HSE06 gives Cd₇S₃Te₄ in Imm2, No. 44 a calculated band-gap energy of 1.0 eV.
WC predicts that tantalum trialuminide in P4/mmm, No. 123 has a volume of 16 Å³ per atom. Experiment gives TaAl3 (I4/mmm) a volume of 15.75 Å³/atom (293 K, diffraction).
PBEsol predicts that CoCuAl in I4mm, No. 107 has an elastic stiffness c13 of 152.9 GPa, an elastic stiffness c33 of 207.9 GPa, an elastic stiffness c44 of 132.7 GPa, a free-carrier plasma energy averaged over all directions of 4.459 eV, a ħω_p,ab of 4.281 eV and a ħω_p,c of 4.795 eV.
HSE06 gives chromium phosphide in Cmcm, No. 63 a formation energy from the elements of 0.2 eV per atom. Experiment gives CrP (Pnma) a formation enthalpy of -106.7 kJ/mol (298 K).